Calculated properties

Compound	Symmetry	Case	Functional	Result	expt.
Ir5Co3Al8	Pmmm	-	DFT (PBE)	density of states within about 0.4 eV of the Fermi energy 0.242 states/eV per atom; spin polarization around the Fermi energy 24.78 %; maximum site-projected spin moment 0.538 μ_B	-
rocksalt ErSb	Fm-3m	-2% biaxial strain in the (111) plane	DFT-LDA	density of states within about 0.2 eV of the Fermi energy 8.387 states/eV per atom; Fermi velocity averaged over the Fermi surface 0.428 10⁵ m/s; spin polarization around the Fermi energy -94.49 %; maximum site-projected spin moment 2.518 μ_B	unstrained ErSb (Fm-3m): ordered moment 7 μB (powder, for Er, neutron diffraction)
Ba2TiSnO6	P4/mmm	+2% biaxial strain in the (110) plane, other dimensions held	rigid-ion Morse (force field)	total energy per atom referenced to zero strain 11.13 meV atom⁻¹; mean in-plane stress σ_∥ (positive = tensile) 6.291 GPa	-
Mn3NiCu2Al6	P2/m	at 6 GPa	DFT-LDA	density of states within about 0.4 eV of the Fermi energy 0.523 states/eV per atom; spin polarization around the Fermi energy -28.41 %; maximum site-projected spin moment 1.908 μ_B	-
Cs2Rb4Co2O5	P4_2/mnm	-	PBE+U	magnetic moment 0.00 Bohr magnetons per atom	-
SrAl2TiO6	I-42m	-	WC	calculated direct gap E_g,dir 1.665 eV	-
SnWO5	Pmn2_1	-	MACE-MPA-0 (machine-learned potential)	incompressibility 156 GPa	-
ScB2N3	Fmm2	-	rev-vdW-DF2	density of states within about 0.2 eV of the Fermi energy 0.260 states/eV per atom	-